First-principles data

BiNaFr2H2F4 (I4/mmm) by r²SCAN → min. optical phonon freq. at Γ (imag. as negative) 51.69 cm⁻¹, relative permittivity εr (electronic contribution, averaged over directions) 3.038, long-wavelength index of refraction (isotropic average) 1.743, birefringence Δn (ne − no) 0.181
Al3Rh2Nb (P4/mmm) by GGA-PBEsol → density of states within about 0.2 eV of the Fermi energy 0.380 states/eV per atom, G_VRH 93.08 GPa, Hill-averaged Young's modulus 239.3 GPa, elastic constant C11 309.9 GPa, elastic constant C12 123.0 GPa, elastic constant C13 140.2 GPa
stannite-type SnHgCu2Se4, +0.5% strain applied along the [110] axis by r²SCAN → min. optical phonon freq. at Γ (imag. as negative) 35.77 cm⁻¹
InAlGa2P3As (Pm) by HSE → calculated band gap Eg 1.91 eV
ordered Mg0.5Cd0.5O (R3m), +2.4% (0001) biaxial strain by HLE17 → calculated smallest valence-to-conduction band gap at the same k-point 1.949 eV
rhombohedral Ni3C, under uniaxial strain of +2% in the [11-20] direction, other dimensions fixed by r²SCAN (remark: without LO-TO splitting) → top zone-centre optical mode 682 cm⁻¹
Al4NP2As (R3m) by GFN1-xTB (tight binding) → G_VRH 29.73 GPa, Hill-averaged Young's modulus 78.47 GPa, elastic constant C11 117.0 GPa, elastic constant C12 61.10 GPa, elastic constant C13 40.29 GPa, elastic constant C33 135.8 GPa
YLaP2 (P4/mmm) by LDA → density of states within about 0.2 eV of the Fermi energy 0.119 states/eV per atom
In3GaO6 (R3) by GGA-PBEsol → enthalpy of formation -1.68 eV/atom
ZnCu2I2Cl2 (Cmm2) by r²SCAN → V/N 26.4 Å³/atom
Zr2Ti2PbSb (I4mm) by HSE → elastic constant C33 201.1 GPa, elastic constant C44 62.46 GPa, ν (Hill average) 0.293, aggregate compressional wave velocity VP 4.947 km/s, transverse sound velocity vt of the polycrystalline aggregate 2.676 km/s, θD from the mean sound velocity 323.1 K
ordered SnS0.5Te1.5 (P-3m1) by rVV10 → min. optical phonon freq. at Γ (imag. as negative) -86.93 cm⁻¹
SnCd2S2Se (P3m1) by r²SCAN (remark: doubtful: the gap is so narrow that the bands may be crossed or inverted) → calculated band gap Eg 0.11 eV
ordered In0.25Al0.5Ga0.25As0.25Sb0.75 (Pm) by GGA-PBEsol → aggregate compressional wave velocity VP 4.318 km/s, transverse sound velocity vt of the polycrystalline aggregate 2.411 km/s, θD from the mean sound velocity 261.3 K
AlGa2PAs2 (P3m1) by r²SCAN → direction-averaged hole mass mh (harmonic mean) 0.182 m_e
ordered AuHgScTe0.5S2.5 (P1) by HSE → crystallographic density Dx 6.102 g cm⁻³, ⟨dNN⟩ 2.414 Å, cell length a 7.163 Å, b-axis length 7.265 Å, cell length c 7.534 Å, mean distance between the gold site and the 4 closest atoms 2.803 Å
SnCdLiNaTe4 (I-4) by rVV10 → direction-averaged hole mass mh (harmonic mean) 0.350 m_e
WSnO4 (Pnna), +2.25% biaxial strain in the (100) plane by PET-OMAD-S (machine-learned potential) (remark: without LO-TO splitting) → top zone-centre optical mode 932 cm⁻¹; vs experimental value: unstrained WSnO4 (Pnna): highest zone-centre phonon 778 cm⁻¹ (powder, micro-Raman spectroscopy)
Mg2SrCs2S4 (C2/m), -1.6% (001) biaxial strain by HSE → calculated band gap Eg 3.78 eV
ordered Ba0.25Ca0.75O (Cmmm) by GGA-PBEsol → maximum phonon frequency at Γ (simulation cell) 486.4 cm⁻¹
B3N2P (C222) by PET-MAD-S 1.6 (machine-learned potential) → G_VRH 237.8 GPa, Hill-averaged Young's modulus 547.3 GPa, ν (Hill average) 0.151, hardness (Vickers, empirical estimate) 35.91 GPa, aggregate compressional wave velocity VP 13.39 km/s, transverse sound velocity vt of the polycrystalline aggregate 8.589 km/s
Ca2La2Ru (P4/mmm) by r²SCAN (remark: doubtful) → Drude plasma frequency for light polarized along c 2.440 eV, ρλ along the c-axis 34.23 10⁻¹⁶ Ω m²
Ti2Ag2InGa (P-6m2) by r²SCAN → crystallographic density Dx 7.839 g cm⁻³, ⟨dNN⟩ 2.692 Å, cell length a 4.558 Å, cell length c 5.840 Å, mean distance between the silver site and the 11 closest atoms 2.890 Å
K3H2F (Immm), at a pressure of 4.5 GPa by GGA-PBEsol → min. optical phonon freq. at Γ (imag. as negative) 111.1 cm⁻¹, relative permittivity εr (electronic contribution, averaged over directions) 2.639, long-wavelength index of refraction (isotropic average) 1.625
Cd2Au3 (I4/mmm) by LDA (remark: doubtful: it includes the strain energy of another functional's geometry) → enthalpy of formation -0.12 eV/atom
Ga2Zn2O5 (R3m), biaxially strained by +3% in the (10-10) plane, cell otherwise fixed by GGA-PBEsol (remark: doubtful: two programs disagree under PBEsol) → strain energy 21.74 meV per atom
PtSn2Se6 (P-31m) by rev-vdW-DF2 → V/N 25.5 Å³/atom
AgPt2Mg3 (P4/mmm) by HSE → V/N 16.5 Å³/atom
Zn2AgAu2Ca (P-3m1) by r2SCAN+rVV10 → enthalpy of formation -0.43 eV/atom
PbGe2Br6 (C2/m) by PET-MAD-S 1.6 (machine-learned potential) → bulk modulus B0 3 GPa
AlSc2N3 (I4/mmm), +0.75% strain applied along the [001] axis by GGA-PBEsol → strain energy 0.566 meV per atom, longitudinal stress in uniaxial tension (+) or compression (−) 2.457 GPa
CdK2GeTe4 (I-4) by LDA → enthalpy of formation -0.53 eV/atom